Computed values

* MnTe [P63/mmc]: DFT-PBEsol cell volume per atom 21 Å3/atom; vs measured: volume = 25.08 Å³/atom (diffraction)
* α-quartz SiO2 [P3221], +0.75% uniaxial strain along [0001]: non-SCC DFTB (tight binding) cell volume per atom 12 Å3/atom; vs measured: unstrained SiO2 (P3121): volume = 12.58 Å³/atom (diffraction)
* rock-salt CdTe [Fm-3m]: DFT (LDA) cell volume per atom 26 Å3/atom; vs measured: CdTe (F-43m): volume = 34.01 Å³/atom (diffraction)
* Cu4In3Sn [Pmm2]: MACE-MPA-0 (machine-learned potential) heat of formation 0.0 eV per atom